At the HSE06 level, Y4Ir7Ge6 (space group Im-3m, cubic) shows a formation energy per atom of -1.0 eV/atom.

At the r²SCAN level, Ca3HfTiO7 (space group I4mm, tetragonal) (under 12 GPa pressure) shows a unit cell dimension a of 3.887 Å, a unit-cell edge length c of 19.30 Å, a crystallographic density D_x of 5.221 g cm⁻³, a mean distance to the closest neighbouring atom of 2.032 Å, a shortest center-to-vertex distance in the Ca coordination polyhedron of 2.158 Å and a first-shell Ca bond distance (max.) of 2.789 Å.

According to vdW-DF, Mg2ZnHgSe4 (space group Cm, monoclinic) (uniaxial strain ∥ [100]: -1%) has a calculated band gap of 1.3 eV.

At the LDA level, isoferroplatinum (FePt3) (ε_biax = +0.8% in the (001) plane) (remark: not the ground state) shows a volume per atom of 14 Å³/atom. Experiment gives unstrained FePt3 (Pm-3m) a volume of 14.42 Å³/atom (diffraction).